{"formula": "CoTa2", "sg": "I4/mcm, No. 140", "case": "Nb replacing Ta, 1 in 16", "xc": "DFT (PBEsol)", "ΔE_sub [eV]": 0.11}
{"formula": "AsPd3", "sg": "P1, No. 1", "case": "neutral H interstitial, 32-atom cell", "xc": "DFT (PBEsol)", "density of electronic states g(E) within roughly 0.4 eV on either side of the Fermi level [states/eV per atom]": 0.390}
{"formula": "CTiV", "sg": "I-4m2, No. 119", "case": "neutral missing C atom (next to 4 Ti and 2 V), 30-atom cell, from the pure elements", "xc": "DFT (r2SCAN)", "E_f [eV]": 2.56}
{"formula": "AlBa2PSi(010) surface", "sg": "P21/m, No. 11", "case": "17.3 Å film", "xc": "hybrid DFT (HSE06)", "theoretical Eg [eV]": 0.61}
{"formula": "AgMgSn2Sr(100) surface", "sg": "I-4m2, No. 119", "case": "9.2 Å film", "xc": "DFT (r2SCAN)", "remark": "doubtful", "workfunction [eV]": 3.60}
{"formula": "Eu2MgSi2O7", "sg": "P-421m", "xc": "hybrid DFT (HSE06)", "density of electronic states g(E) within roughly 0.4 eV on either side of the Fermi level [states/eV per atom]": 0.000, "maximum site-projected spin moment [Bohr magnetons]": 6.887}
{"formula": "Hf2N4TiV(11-20) surface", "sg": "R-3m, No. 166", "case": "7.7 Å film", "xc": "DFT (PBEsol)", "average nearest-neighbor distance [angstrom]": 2.030, "film thickness (nucleus to nucleus) [angstrom]": 6.121, "separation of the closest pair of atoms [angstrom]": 1.910}
{"formula": "AlGaO2", "sg": "Imm2", "xc": "DFT (r2SCAN)", "volume per atom [A^3/atom]": 13.1}
{"formula": "Mo3ReS4Se4", "sg": "Pmm2, No. 25", "case": "neutral missing Se atom (next to 3 Mo), 24-atom cell", "xc": "r2SCAN+rVV10", "density of electronic states g(E) within roughly 0.4 eV on either side of the Fermi level [states/eV per atom]": 0.322}
{"formula": "AuInZr", "sg": "P63mc, No. 186", "xc": "TM", "density of electronic states g(E) within roughly 0.2 eV on either side of the Fermi level [states/eV per atom]": 0.297}
{"formula": "CuGe2O7Sr2(100) surface", "sg": "P-421m, No. 113", "case": "4.1 Å film", "xc": "hybrid DFT (HSE06)", "electron affinity (EA) [eV]": 2.81}
{"formula": "MgPd2Sb", "sg": "Fm-3m", "case": "(110) surface, 4.6 Å film", "xc": "WC", "theoretical Eg [eV]": 0.00}
{"formula": "FrICl2", "sg": "R-3m", "case": "(10-10) surface, 10.9 Å film", "xc": "DFT (PBEsol)", "electron affinity (EA) [eV]": 3.63}
{"formula": "Ge5SnTe6", "sg": "Pm, No. 6", "case": "neutral missing Ge atom (site 3 of 3), 24-atom cell, from the pure elements", "xc": "DFT-LDA", "remark": "doubtful: it includes the strain energy of another functional's geometry", "E_f [eV]": 0.95}
{"formula": "Rh2Cu5", "sg": "C2/c", "case": "(001) surface, 10.0 Å film", "xc": "mBEEF", "workfunction [eV]": 4.39}
{"formula": "Sr2Sb2O7", "sg": "Imma", "xc": "HISS", "theoretical largest eigenvalue gap in the neighborhood of the Fermi level [eV]": 4.389, "theoretical energy separation between the highest filled and lowest empty states [eV]": 4.389, "measured": "band gap = 3.86 eV (powder, UV-vis diffuse reflectance)"}
{"formula": "Hf2S4Se2Ti", "sg": "P-3m1, No. 164", "case": "Bi replacing Se, 1 in 8", "xc": "r2SCAN+D3(BJ)", "lattice parameter a [angstrom]": 3.586, "lattice parameter c [angstrom]": 18.05, "mean distance between the dopant and its 3 nearest neighbours [angstrom]": 3.038, "change in average atomic volume [%]": 0.943}
{"formula": "akimotoite (magnesium metasilicate)", "sg": "R-3, No. 148", "case": "W replacing Mg, 1 in 14", "xc": "r2SCAN+rVV10", "remark": "doubtful: the run may have ended in a false, metastable or unconverged electronic or spin state", "theoretical energy separation between the highest filled and lowest empty states [eV]": 0.000}
{"formula": "ordered Ba1.5Sr1.5TaN3", "sg": "Pm, No. 6", "xc": "SG4", "remark": "doubtful: it includes the strain energy of another functional's geometry", "ΔHf [eV atom⁻¹]": -0.82}
{"formula": "Ge2Ru3V(101) surface", "sg": "P4/mmm, No. 123", "case": "5.7 Å film", "xc": "DFT (PBEsol)", "workfunction [eV]": 4.49}
{"formula": "ClCsF2", "sg": "C2/m, No. 12", "xc": "DFT (PBEsol)", "volume per atom [A^3/atom]": 28.2}
{"formula": "B-vanadia", "sg": "C2/c, No. 15", "case": "Pt replacing vanadium, 1 in 8", "xc": "N12", "theoretical energy separation between the highest filled and lowest empty states [eV]": 0.388}
{"formula": "Ag2AsSbSr(100) surface", "sg": "P4/nmm, No. 129", "case": "4.6 Å film", "xc": "hybrid DFT (HSE06)", "theoretical Eg [eV]": 0.00}
{"formula": "B4P3Sb", "sg": "I-42m", "xc": "hybrid DFT (HSE06)", "theoretical Eg [eV]": 1.66}
{"formula": "GaTaO4", "sg": "Pbcn", "case": "(010) surface, 5.8 Å film", "xc": "hybrid DFT (HSE06)", "theoretical smallest direct gap [eV]": 5.455}
{"formula": "Na2SrO2", "sg": "P-3m1", "case": "(11-20) surface, 9.4 Å film", "xc": "r2SCAN+D3(BJ)-ATM", "surface energy per unit area [J m⁻²]": 1.09}
{"formula": "AuRh2Y4", "sg": "R-3m, No. 166", "xc": "PET-MAD-S 1.6 (machine-learned potential)", "Hill shear modulus [GPa]": 18.08, "Hill Young's modulus EH [GPa]": 50.23, "elastic tensor component C11 [GPa]": 97.36, "elastic tensor component C12 [GPa]": 66.51, "elastic tensor component C13 [GPa]": 65.74, "elastic tensor component C33 [GPa]": 90.35}
{"formula": "FrRbSb3", "sg": "Fmmm, No. 69", "xc": "hybrid DFT (HSE06)", "theoretical largest eigenvalue gap in the neighborhood of the Fermi level [eV]": 0.522, "theoretical energy separation between the highest filled and lowest empty states [eV]": 0.522}
{"formula": "AsITe", "sg": "P21/m, No. 11", "case": "atomically thin sheet, 2 layers", "xc": "HSE06+D3", "average nearest-neighbor distance [angstrom]": 2.801, "separation of the outermost nuclei along the surface normal [angstrom]": 10.95, "average interlayer spacing [angstrom]": 7.095}
{"formula": "Ga3GePd2Y3(10-10) surface", "sg": "P-62m, No. 189", "case": "19.1 Å film", "xc": "PET-OMat-S (machine-learned potential)", "surface energy per unit area [J m⁻²]": 1.12}
{"formula": "BaNaNb2O6", "sg": "P4/mmm, No. 123", "xc": "HSEsol", "incompressibility [GPa]": 208}
{"formula": "BiO6ScSr2(11-20) surface", "sg": "R-3, No. 148", "case": "8.7 Å film", "xc": "DFT (r2SCAN)", "electron affinity (EA) [eV]": 4.62}